We ran HSE06 hybrid DFT on rhombohedral Ni4TiGeO8 (R3m, No. 160) and found that its largest atomic moment is 1.67 μB, its magnetisation is 0.00 T and its lead of parallel spins over the best other order is -13 meV per magnetic atom.
We ran r2SCAN meta-GGA on Fe7Co2 (P-3m1) and found that its largest atomic moment is 2.88 μB, its magnetisation is 2.50 T, its size of the spin polarisation at Fermi level is 22 % and its lead of parallel spins over the best other order is 149 meV per magnetic atom.
We ran r2SCAN+U on orthorhombic Sr2GdCu3O7 (Pmmm, No. 47) and found that its largest atomic moment is 6.88 μB, its magnetisation is 0.00 T, its size of the spin polarisation at Fermi level is 0.00 % and its lead of parallel spins over the best other order is -41 meV per magnetic atom.
Experimentally, FeO (Fm-3m) has an ordered moment of 4.03 μB (for Fe, for the composition Fe₀.₉₉O, at 8 K, by neutron diffraction, on a powder). We ran HSE06 hybrid DFT on monoclinic iron monoxide (FeO) (C2/c, No. 15) and found that its largest atomic moment is 3.39 μB, its magnetisation is 0.00 T and its lead of parallel spins over the best other order is -54 meV per magnetic atom.
We ran r2SCAN+U on monoclinic TiV2O4 (C2/m, No. 12) and found that its largest atomic moment is 1.87 μB, its magnetisation is 0.00 T, its size of the spin polarisation at Fermi level is 0.00 % and its lead of parallel spins over the best other order is -128 meV per magnetic atom.
When Re3Fe (Pm-3m) is calculated with r2SCAN meta-GGA, the largest atomic moment is 2.24 μB, the magnetisation is 0.36 T, the size of the spin polarisation at Fermi level is 18 % and the lead of parallel spins over the best other order is 15 meV per magnetic atom.
Measurements on Bi2Fe4O9 (Pbam) find an ordered moment of 3.52 μB (single crystal, for Fe, 15 K, single-crystal neutron diffraction). When orthorhombic Bi2Fe4O9 (Pbam, No. 55) is calculated with r2SCAN+U, the largest atomic moment is 3.95 μB, the magnetisation is 0.00 T and the lead of parallel spins over the best other order is -191 meV per magnetic atom.
When triclinic Fe15O16 (P1, No. 1) is calculated with r2SCAN+U (remark: the magnetic order is undecided), the largest atomic moment is 3.94 μB, the magnetisation is 0.07 T and the lead of parallel spins over the best other order is -39 meV per magnetic atom.
We ran r2SCAN+U on cubic BaSrNiWO6 (F-43m, No. 216) and found that its largest atomic moment is 1.72 μB, its magnetisation is 0.00 T and its lead of parallel spins over the best other order is -13 meV per magnetic atom.
When orthorhombic Ta6Mo5Mn (Immm, No. 71) is calculated with r2SCAN meta-GGA, the largest atomic moment is 2.94 μB, the magnetisation is 0.00 T, the size of the spin polarisation at Fermi level is 0.00 % and the lead of parallel spins over the best other order is -68 meV per magnetic atom.
When MgW2O6 (Pmn21) is calculated with r2SCAN+U, the largest atomic moment is 0.40 μB and the magnetisation is 0.00 T.
We ran r2SCAN meta-GGA on LiBa2ZnFeN3 (Cc) and found that its largest atomic moment is 2.90 μB, its magnetisation is 0.00 T and its lead of parallel spins over the best other order is -22 meV per magnetic atom.
When orthorhombic Ti2VPt5 (Ibam, No. 72) is calculated with r2SCAN meta-GGA, the largest atomic moment is 1.49 μB, the magnetisation is 0.00 T, the size of the spin polarisation at Fermi level is 0.00 % and the lead of parallel spins over the best other order is -22 meV per magnetic atom.
Measurements on NiMnF6 (R-3) find a saturation moment per atom of 0.569 μB (LiSbF6 type, 4.2 K, magnetization vs 1/H). When rhombohedral NiMnF6 (R-3, No. 148) is calculated with HSE06 hybrid DFT, the largest atomic moment is 2.56 μB, the magnetisation is 0.60 T and the lead of parallel spins over the best other order is 11 meV per magnetic atom.
We ran r2SCAN+U on CaMn3V4O12 (C2/m) and found that its largest atomic moment is 3.77 μB, its magnetisation is 1.09 T, its size of the spin polarisation at Fermi level is 100 % and its lead of parallel spins over the best other order is 17 meV per magnetic atom.
When rhombohedral Sc3Fe7B2 (R-3m, No. 166) is calculated with r2SCAN meta-GGA, the largest atomic moment is 2.62 μB, the magnetisation is 0.97 T, the size of the spin polarisation at Fermi level is 3.8 % and the lead of parallel spins over the best other order is 20 meV per magnetic atom.
When cubic BaVO3 is calculated with r2SCAN meta-GGA, the largest atomic moment is 0.87 μB, the magnetisation is 0.19 T, the size of the spin polarisation at Fermi level is 100 % and the lead of parallel spins over the best other order is 13 meV per magnetic atom.
When trigonal Fe2Ge (P-3m1, No. 164) is calculated with r2SCAN meta-GGA, the largest atomic moment is 2.86 μB, the magnetisation is 1.46 T, the size of the spin polarisation at Fermi level is 44 % and the lead of parallel spins over the best other order is 29 meV per magnetic atom.
As measured, CaCu3Ti4O12 (Im-3) has an ordered moment of 1 μB (perovskite-like, powder, for Cu, neutron diffraction). We ran r2SCAN meta-GGA on CCTO (calcium copper titanium oxide) and found that its largest atomic moment is 0.64 μB, its magnetisation is 0.00 T and its lead of parallel spins over the best other order is -6 meV per magnetic atom.
When monoclinic Cr2O(PO4) (C2/c, No. 15) is calculated with HSE06 hybrid DFT, the largest atomic moment is 3.07 μB, the magnetisation is 0.00 T and the lead of parallel spins over the best other order is -107 meV per magnetic atom.
When orthorhombic CaCo3Si2 (Imma, No. 74) is calculated with r2SCAN meta-GGA, the largest atomic moment is 0.94 μB, the magnetisation is 0.00 T, the size of the spin polarisation at Fermi level is 0.00 % and the lead of parallel spins over the best other order is -25 meV per magnetic atom.
Experiment gives CaV2O4 (low-temperature monoclinic distorted CaFe2O4 type, P21/c) an ordered moment of 1.3 μB (single crystal, for V, 4.2 K, zero-field 51V NMR). We ran r2SCAN+U on orthorhombic CaV2O4 (Fddd, No. 70) and found that its largest atomic moment is 1.55 μB, its magnetisation is 0.00 T and its lead of parallel spins over the best other order is -2 meV per magnetic atom.
We ran r2SCAN meta-GGA on orthorhombic Y2CoC (Immm, No. 71) and found that its largest atomic moment is 1.11 μB, its magnetisation is 0.00 T, its size of the spin polarisation at Fermi level is 0.00 % and its lead of parallel spins over the best other order is -42 meV per magnetic atom.
When rhombohedral Ba2MnB6O12 (R-3, No. 148) is calculated with r2SCAN+U (remark: the magnetic order is undecided), the largest atomic moment is 4.33 μB, the magnetisation is 0.24 T and the lead of parallel spins over the best other order is 0.0 meV per magnetic atom.
When monoclinic CaCr2Se4 (P2/m, No. 10) is calculated with r2SCAN meta-GGA (remark: the magnetic order is undecided), the largest atomic moment is 2.97 μB, the magnetisation is 0.44 T and the lead of parallel spins over the best other order is 0.0 meV per magnetic atom.
We ran r2SCAN meta-GGA on cubic HfFe (Pm-3m, No. 221) and found that its largest atomic moment is 0.92 μB, its magnetisation is 0.00 T, its size of the spin polarisation at Fermi level is 0.00 % and its lead of parallel spins over the best other order is -14 meV per magnetic atom.
We ran HSE06 hybrid DFT on triclinic Sc2VO5 (P1, No. 1) (remark: the magnetic order is undecided) and found that its largest atomic moment is 1.50 μB, its magnetisation is 0.13 T and its lead of parallel spins over the best other order is 2 meV per magnetic atom.
When tetragonal Ti3Zn2Ga (P4/mmm, No. 123) is calculated with r2SCAN+rVV10 (remark: the magnetic order is undecided), the largest atomic moment is 0.72 μB, the magnetisation is 0.00 T, the size of the spin polarisation at Fermi level is 0.00 % and the lead of parallel spins over the best other order is -4 meV per magnetic atom.
We ran r2SCAN meta-GGA on CoNi5 (P4/mmm) and found that its largest atomic moment is 2.00 μB, its magnetisation is 1.01 T, its size of the spin polarisation at Fermi level is 73 % and its lead of parallel spins over the best other order is 25 meV per magnetic atom.
When cubic MgMo2O4 (Fd-3m, No. 227) is calculated with r2SCAN+U+rVV10, the largest atomic moment is 1.74 μB, the magnetisation is 0.00 T and the lead of parallel spins over the best other order is -229 meV per magnetic atom.
We ran HSE06 hybrid DFT on Cr6O11 (P-1) and found that its largest atomic moment is 2.35 μB and its magnetisation is 1.00 T.
When triclinic NiAsO3 (P1, No. 1) is calculated with r2SCAN+U, the largest atomic moment is 1.71 μB, the magnetisation is 0.00 T and the lead of parallel spins over the best other order is -8 meV per magnetic atom.